PNH3Cl3 (P-1), NSP calculation by r2SCAN+D4 → volume 18.0 Å³ per atom
ThSe2 (Pnma) by DFT-PBE → volume 25.8 Å³ per atom [observed: volume = 25.41 Å³/atom (diffraction)]
CsH3IF3 (R3) by DFT-PBE → volume 26.2 Å³ per atom
EuCr2Si2 (I4/mmm) by DFT-r2SCAN → volume 18.1 Å³ per atom
SrCu2ThTe4 (P-3m1) by HSEsol → volume 29.8 Å³ per atom
Sc2Be3C3 (P6_3/mmc) by r2SCAN+rVV10 → volume 9.5 Å³ per atom
La2Ir2Zn (P4/mbm) by DFT-r2SCAN → volume 22.7 Å³ per atom
MgOs (P4/mmm) by DFT-r2SCAN → volume 15.5 Å³ per atom
Tl3FeF6 (Fm-3m) by r2SCAN+U → volume 18.6 Å³ per atom
CuF3 (R-3c) by r2SCAN+rVV10 → volume 10.7 Å³ per atom
DyPd2B (P6222) by DFT-PBE → volume 16.4 Å³ per atom
tetragonal BiOBr by DFT-r2SCAN → volume 21.9 Å³ per atom [observed: volume = 20.64 Å³/atom (diffraction)]